With r2SCAN, we obtain for In7P6Sb in No. 160 (+1.5% [1-100]/[11-20] shear strain) an elastic strain energy of 0.538 meV per atom and a shear stress of 0.476 GPa.
Calculations on Zn2InNO2 in No. 36 with PBEsol (remark: doubtful: the gap is so narrow that the bands may be inverted) yield an electron effective mass of 0.05 m0.
Calculations on GaAl3As2PSb in No. 6 (under biaxial strain of +0.5% in the (001) plane) with HSE06 yield a V/N of 24 A^3/atom.
Calculations on Tl2SnMg2Te4 in No. 12 with PBEsol yield a calculated band-gap energy of 0.5 eV.
With r2SCAN, we obtain for In2Te in No. 63 (under biaxial strain of -2% in the (100) plane) a N(E) within ~0.2 eV of EF of 0.346 states/eV per atom, an elastic strain energy of 4.519 meV per atom and a mean in-plane normal stress in the tension-positive convention of -1.167 GPa.
Calculations on LaPt2Zn2 in No. 123 with HSE06 yield a lowest zone-centre optic mode frequency (negative when imaginary) of 77.66 cm^-1.
Calculations on TaV2SiC4 in No. 156 (under biaxial strain of -1% in the (10-10) plane) with PET-OMat-S (machine-learned potential) (remark: without LO-TO splitting) yield a highest-frequency Γ mode without LO–TO splitting of 741 cm^-1.
With r2SCAN, we obtain for Cs4BeSb2 in R-3m (on the lattice of Cs4BeAs2) an average nearest-neighbor distance of 3.025 Å and a mean distance between the Sb site and its first-shell neighbors of 2.222 Å.
With LDA, we obtain for rock salt magnesium selenide in No. 225 (+3.6% [001] uniaxial strain, lateral dimensions fixed) an elastic strain energy of 9.302 meV per atom and a σ_uniaxial (tensile > 0) of 3.950 GPa.
With r2SCAN, we obtain for Ta2Zr2Ru in No. 139 (remark: doubtful: it relaxed to a cell whose proportions differ from the given one's by over 8%; without LO-TO splitting) a highest-frequency Γ mode without LO–TO splitting of 193 cm^-1.
Calculations on MnPt8 in I4/mmm with r2SCAN yield a magnetic moment per atom of 0.6 μB/atom.
With PBEsol, we obtain for cristobalite-type boron phosphate in No. 82 a bulk modulus of 56 GPa. Experimentally, BPO4 (I-4) has a bulk modulus of 56 GPa (powder, high-pressure X-ray diffraction).
With PET-OMat-S+D3(BJ) (machine-learned potential), we obtain for In3B2As5 in Imm2 a ΔHf of 0.1 eV atom⁻¹.
With r²SCAN+D3(BJ), we obtain for Sc3VO4Br4 in No. 42 (pressure: 6 GPa) a largest local spin magnetic moment μ_spin of 1.612 μ_B.
With PET-MAD-S 1.6 (machine-learned potential), we obtain for Cd2GeSe4 in No. 121 a V/N of 29 A^3/atom.
Calculations on SrLaAsS in No. 160 with vdW-DF-cx yield a V/N of 28 A^3/atom.
With PET-OMAD-S+D3(BJ) (machine-learned potential), we obtain for AgHg2GaTe4 in I-42m (+2.4% biaxial strain in the (001) plane) (remark: without LO-TO splitting) a highest-frequency Γ mode without LO–TO splitting of 204 cm^-1.
Calculations on manganese phosphide (MnP) in No. 63 with HSE06 yield a N(E) within ~0.2 eV of EF of 0.273 states/eV per atom and a mean Fermi velocity ⟨vF⟩ of 2.194 10⁵ m/s.
With PBEsol, we obtain for YAlO2S in P4mm (remark: without LO-TO splitting) a highest-frequency Γ mode without LO–TO splitting of 633 cm^-1.
Calculations on BaSrPtI in No. 11 with HSE06 yield a V/N of 36 A^3/atom.
With PBEsol, we obtain for Zn4SSe3 in No. 8 (under biaxial strain of -1.5% in the (001) plane) a lowest zone-centre optic mode frequency (negative when imaginary) of 52.22 cm^-1, a ⟨ε∞⟩ of 7.074 and a directionally averaged long-wavelength refractive index of 2.660.
With r²SCAN+D4, we obtain for silica (SiO2) in No. 72 (under biaxial strain of -3.6% in the (010) plane) a static k value of 5. In experiments on unstrained SiO2 (phase not stated), the static permittivity is 3.9.
Calculations on 1T-titanium disulfide (ε_[11-20] = +1%, uniaxial) with r²SCAN+D3(BJ) yield an elastic strain energy of 0.857 meV per atom and a σ_uniaxial (tensile > 0) of 1.458 GPa.
Calculations on MgAg2GeSe4 in No. 82 (ε_[100] = +0.8%, uniaxial) with LDA yield a V/N of 25 A^3/atom.
With PBEsol, we obtain for NaLi2Se9 in No. 44 a V/N of 22 A^3/atom.
With LDA, we obtain for MgAg2SiSe4 in No. 31 (remark: doubtful: it includes the strain energy of another functional's geometry) a ΔHf of -0.5 eV atom⁻¹.
Calculations on YPd5Si in No. 123 with WC yield a ΔHf of -0.8 eV atom⁻¹.
With PBEsol, we obtain for Ba4Ga4AlSi3 in No. 121 a ΔHf of -0.4 eV atom⁻¹.
Calculations on SrAuSn2Si in No. 107 with PBEsol yield a lowest zone-centre optic mode frequency (negative when imaginary) of 64.93 cm^-1.
Calculations on ZrNbWPd in No. 71 (ε_[010] = +1%, uniaxial) with HSEsol yield a calculated band-gap energy of 0.0 eV.
Calculations on V4Co4SiGe3 in P-43m with r²SCAN+rVV10 yield a calculated Eg^dir of 1.204 eV.
With PET-OMAD-S (machine-learned potential), we obtain for chalcopyrite silver aluminum selenide in No. 122 an isotropic average of the lattice thermal conductivity tensor at 300 K of 0.825 W/m-K, a κ_lat ⊥ c at 300 K of 0.843 W/m-K, a c-axis phonon thermal conductivity κph at T = 300 K of 0.789 W/m-K and a κl,avg (300 K, no isotope scattering) of 0.828 W/m-K.